First-principles data

Calculations on ZnTeO4 (#13) (+3.6% biaxial strain in the (010) plane) with DFT-PBEsol yield a V/N of 11.6 Å3/atom.
Experiment gives MgTe (P63mc) a volume of 32.42 Å³/atom (diffraction). With DFT-PBEsol, we obtain for rock-salt magnesium telluride a V/N of 25.8 Å3/atom.
Calculations on LiSc2BiO6 (R3) with DFT-PBEsol yield a V/N of 12.0 Å3/atom.
With PET-MAD-S 1.6 (machine-learned potential), we obtain for CdSn2Se2Te (#156) (-3% biaxial strain in the (0001) plane) a V/N of 27.1 Å3/atom.
With DFT-PBEsol, we obtain for Cs2KNa3F6 (#5) a V/N of 18.6 Å3/atom.
With DFT-r2SCAN, we obtain for Na2N2Cl (C2/m) a V/N of 16.7 Å3/atom.
Measurements on HfO2 (P21/c) find a volume of 11.53 Å³/atom (diffraction). With DFT-r2SCAN, we obtain for HfO2 (C2/m) a V/N of 14.5 Å3/atom.
Calculations on Cs2MoOF5 (#107) with CHGNet 0.3.0 (machine-learned potential) yield a V/N of 22.6 Å3/atom.
With DFT-PBEsol, we obtain for wolframite-type ScTaO4 (P2/c) (+2% uniaxial strain along [100]) a V/N of 11.6 Å3/atom.
With PET-OMAD-S (machine-learned potential), we obtain for SrLaAg2Ga2 (#164) (+2.4% uniaxial strain along [11-20]) a V/N of 24.3 Å3/atom.
Calculations on Rb2MgCl2Br2 (#139) with r2SCAN+rVV10 yield a V/N of 29.9 Å3/atom.
With PET-OMat-S (machine-learned potential), we obtain for ordered Sc2TiMg0.5Zn0.5N (#139) a V/N of 16.5 Å3/atom.
Calculations on IrNiCu (#107) with OFR2 yield a V/N of 12.1 Å3/atom.
Calculations on Ag2HgGeSe3Te (Cm) (at 4 GPa) with r2SCAN+SOC yield a V/N of 25.3 Å3/atom.
Calculations on B7NP6 (#119) (-2.4% uniaxial strain along [001]) with DFT-PBEsol yield a V/N of 10.6 Å3/atom.
Calculations on Lu2ZrN3 (#164) with DFT-HSE06 yield a V/N of 12.8 Å3/atom.